At the PET-OMAD-S (machine-learned potential) level, CuTiSiP in P4/nmm, No. 129 shows an atomic volume of 13.3 Å³/atom.
At the r2SCAN meta-GGA level, CuCaSr2 in P4mm, No. 99 shows an atomic volume of 36.9 Å³/atom.
In experiments on LuTaO4 (P2/c), the volume is 11.92 Å³/atom (diffraction). At the DFT (PBEsol) level, LuTaO4 in P2/c shows an atomic volume of 11.7 Å³/atom.
At the HSE12 level, GaBNAs in Pmc2_1, No. 26 shows an atomic volume of 12.6 Å³/atom.